Crystal; Space group; System; Theory; Remark; Result; observed
PbBrI(1 0 0) surface; Pnma; 8.7 Å film; HSE06; -; calculated minimum direct band gap 3.439 eV; -
PtSnHfS6; P312; ultrathin sheet, 4 layers; r2SCAN+rVV10+SOC; -; calculated minimum direct band gap 1.655 eV; -
SrAg2S2; P-3m1; -; HSE06; -; "calculated minimum direct band gap 1.831 eV; hole effective mass (harmonic mean over directions) 0.438 mₑ"; -
Li2TeCl6; P-31m; -; PBEsol+D3(BJ); -; calculated minimum direct band gap 2.789 eV; -
SnSiGe2(1 1 0) surface; Imm2; 11.8 Å film, hydrogen-capped; HSEsol; -; calculated minimum direct band gap 1.707 eV; -
lithium hexafluoroplumbate(11-20) surface; P-31m; 7.6 Å film; HISS; -; calculated minimum direct band gap 2.985 eV; -
SrLi2GeS4(1 0 0) surface; I-42m; 16.3 Å film; SOGGA; -; calculated minimum direct band gap 2.168 eV; bulk SrLi2GeS4 (tetragonal, I-42m): band gap = 3.75 eV
PdNi4S8; F-43m; (001) surface, 4.7 Å film; WC; doubtful: the gap is so narrow that the bands may be crossed or inverted; calculated minimum direct band gap 0.156 eV; -
rock-salt SnSe; Fm-3m; (001) surface, 14.9 Å film; HSE06; -; calculated minimum direct band gap 0.235 eV; bulk SnSe (orthorhombic (GeS-type, Pnma)): smallest direct gap = 1.07 eV (single crystal, 20 K, photoreflectance)
SnPdS; Pca21; -; HSE06; -; calculated minimum direct band gap 0.523 eV; -
Mo2SSe3; Pmc21; -; r2SCAN; -; calculated minimum direct band gap 1.411 eV; -
PdK2S2(1 0 0) surface; Immm; 7.2 Å film; HSE06; -; calculated minimum direct band gap 1.624 eV; -
CdYCsBr6(11-20) surface; P312; 7.2 Å film; PBEsol; -; calculated minimum direct band gap 3.391 eV; -
HgCdMg2Se4(11-20) surface; P3m1; 10.7 Å film; HSE06; -; calculated minimum direct band gap 2.189 eV; -
cadmium selenate; Pmn21; -; HSE06@PBE; -; calculated minimum direct band gap 4.172 eV; -
Cu2MoSe4; P-42m; -; HSEsol; -; calculated minimum direct band gap 1.799 eV; -
NaGeP(10-10) surface; P63mc; 12.5 Å film; HSE06; -; calculated minimum direct band gap 1.195 eV; -
KHS; Cmcm; (100) surface, 7.0 Å film; HSE06; -; calculated minimum direct band gap 4.040 eV; -
TiP2O6F2; P-3m1; ultrathin sheet, 3 layers; r2SCAN+D3(BJ); -; calculated minimum direct band gap 2.807 eV; -
Sc2CF2; R-3m; ultrathin sheet, 2 layers; HSE06+D3; -; calculated minimum direct band gap 2.406 eV; -
AuSrP(11-20) surface; P63/mmc; 4.3 Å film; HSE06; -; calculated minimum direct band gap 1.412 eV; -
SnTiS4(1 1 0) surface; Imma; 7.5 Å film; r2SCAN; -; calculated minimum direct band gap 0.889 eV; -
Hf3S4Se2; P31m; ultrathin sheet, 4 layers; HSEsol; -; calculated minimum direct band gap 2.168 eV; -
Sn2PbS2Se(0 0 1) surface; Cmc21; 8.8 Å film; HISS; -; calculated minimum direct band gap 1.549 eV; -